Computed values

compound & space group & case & theory & volume [A^3/atom] & experimental value \\
\hline
tetragonal GaAlCu$_2$Y & I4mm & at 5 GPa & DFT-r2SCAN & 16.3 & - \\
hexagonal KCdCO$_3$H & P$\bar{6}$m2 & - & SCAN & 13.2 & - \\
tetragonal AuPdTa$_6$ & P4/mmm & - & EAM (force field) & 18.1 & - \\
orthorhombic Mo$_3$NP & Cmcm & - & MACE-MPA-0 (machine-learned potential) & 12.5 & - \\
rock-salt YN & Fm$\bar{3}$m & +1% uniaxial strain along [001] & DFT-r2SCAN & 14.8 & unstrained YN (Fm-3m): volume = 14.65 Å³/atom (diffraction) \\
A15 V$_3$Si & - & - & MS-B86bl & 12.9 & volume = 13.15 Å³/atom (diffraction) \\
hexagonal FePd$_3$ & P6$_3$/mmc & - & PET-OMat-S (machine-learned potential) & 14.7 & - \\
triclinic BiHfSr$_2$O$_6$ & P$\bar{1}$ & - & DFT-r2SCAN & 14.6 & - \\